With r²SCAN, we obtain for the (121) surface of vysotskite (PdS) a valence band maximum below the vacuum level of 5.8 eV.
Calculations on L12 TaIr3 [Pm-3m] with r²SCAN yield a heat of formation of -0.8 eV atom⁻¹.
With PBEsol, we obtain for TaZrSb [I4/mmm] a volume per atom of 21 Å³ per atom.
With r2SCAN+rVV10, we obtain for the (101) surface of tetragonal PbTeO3 (remark: may be polar) a surface energy per unit area of 0.6 J/m2.
Calculations on Al2CaSi6O16 [P1] with r²SCAN yield a computed band gap of 5.3 eV.
With r²SCAN, we obtain for GaAsO2 [P63/mmc] a volume per atom of 12 Å³ per atom.
With r²SCAN, we obtain for Sn2O3 [R-3] a splitting between the lowest and next conduction bands at the conduction band minimum of 1.37 eV, a minimum splitting between the top two valence bands near the VBM of 1.86 eV, a smallest principal effective mass of holes of 0.59 mₑ, a largest principal effective mass of holes of 1.03 mₑ, a depth of the highest opposite-spin valence state below the valence band maximum of 0.00 eV and a splitting between the top two valence bands at the VBM of 2.01 eV.
With r2SCAN+rVV10, we obtain for Cd3Ag2Cl8 [C2/m] a crystallographic density D_x of 4.42 g/cm3, an energy relative to competing phases of 16 meV per atom and a cohesion energy of 2.78 eV atom⁻¹.
With r2SCAN+rVV10, we obtain for InCd2CuS4 [I-42m] a heat of formation of -0.7 eV atom⁻¹.
With r²SCAN, we obtain for ScCo3C [Pm-3m] a crystallographic density D_x of 6.90 g/cm3, an energy relative to competing phases of 85 meV per atom, a cohesion energy of 5.32 eV atom⁻¹ and a D(E_F) of 0.45 per eV per atom.
With r²SCAN, we obtain for Cu_i in Sc5As4Te [Immm] a binding energy of a single interstitial Cu atom of -1.16 eV, a ΔV on adding one Cu atom of 12.4 Å^3 and a M_tot(host cell + one Cu atom) − M_tot(host cell) of 0.00 Bohr magnetons.
With r2SCAN+rVV10, we obtain for HgSrSb [C2/m] a rigidity modulus of 21 GPa and a Young's modulus E of 54 GPa.
With r2SCAN+rVV10, we obtain for SnCu2BaS4 [Ama2] a bulk modulus B_0 of 54 GPa.
With r²SCAN, we obtain for AlCo3Fe2 [Cmmm] (remark: 68% if the elements aren't told apart) a surface area fraction of the dominant form on the equilibrium crystal shape of 36 %.
With r²SCAN, we obtain for beta1-ZnNi a rigidity modulus of 71 GPa and a Young's modulus E of 186 GPa.
Calculations on 2H beta-CuSCN with r²SCAN yield a m*_DOS,e of 2.24 mₑ, a density of states effective mass of holes m_dh of 1.72 mₑ, a smallest splitting between the lowest and next conduction bands near the conduction band minimum of 0.60 eV, a smallest principal value of the conduction-band effective mass tensor of 0.37 mₑ, a maximum directional electron effective mass of 2.63 mₑ and an absolute CBM offset between spin channels of 0.00 eV.
Calculations on X2-Sc2SiO5 [C2/c] with r2SCAN+rVV10 yield a crystallographic density D_x of 3.54 g/cm3, an energy relative to competing phases of 16 meV per atom and a cohesion energy of 7.04 eV atom⁻¹. In experiments on it, the density is 3.52 g/cm³ (monoclinic C2/c, single crystal).
Calculations on W2Ba2N5 [C2/m] with r²SCAN yield a heat of formation of -0.9 eV atom⁻¹.
With PBEsol against the same mixture relaxed again, we obtain for Zr3TiN4 [R-3m] (compare: mixture) a PBEsol energy relative to the mixture of competing phases of 37 meV per atom.
With r²SCAN, we obtain for BeGeAsP [Cc] a crystallographic density D_x of 4.19 g/cm3, an energy relative to competing phases of 3 meV per atom and a cohesion energy of 3.77 eV atom⁻¹.
Calculations on TiBaSi3O9 [P-6c2] (spin polarization neglected) with r2SCAN+U yield a volume per atom of 13 Å³ per atom. Experiment gives TiBaSi3O9 (P-6c2) a volume of 13.31 Å³/atom (diffraction).
Calculations on the (01-1) surface of Ga3IrN20O56 [P1] with r²SCAN yield a surface energy per unit area of 0.0 J/m2.
With HSE06, we obtain for Zn3Ca3Te2O12 garnet a computed band gap of 4.3 eV.
With r²SCAN, we obtain for the (10-13) surface of SrHf2N3 [P-3m1] a surface energy per unit area of 1.2 J/m2.